First-principles data

At the revPBE level, WHfSi in I4mm shows a cell volume per atom of 17.1 A^3/atom.

According to r2SCAN, B2 MgAu in Pm-3m has a cell volume per atom of 17.5 A^3/atom. When it is measured, the volume is 17.31 Å³/atom (diffraction).

At the PET-OMAD-S (machine-learned potential) level, zinc-blende GaAs in F-43m (-1.2% uniaxial strain along [110]) shows a cell volume per atom of 22.6 A^3/atom. Measurements on unstrained GaAs (F-43m) find a volume of 22.59 Å³/atom (diffraction).

According to PBEsol, Heusler LiPd2Ge in Fm-3m (uniaxial strain ε = -3% along [001]) has a ρ_calc of 9.048 g/cc, a ⟨dNN⟩ of 2.594 Å, a minimum first-shell distance around Ge of 2.594 Å, a longest Ge–X distance (X = first-shell neighbor) of 2.594 Å and a mean strain normal to the load axis of 1.526 %.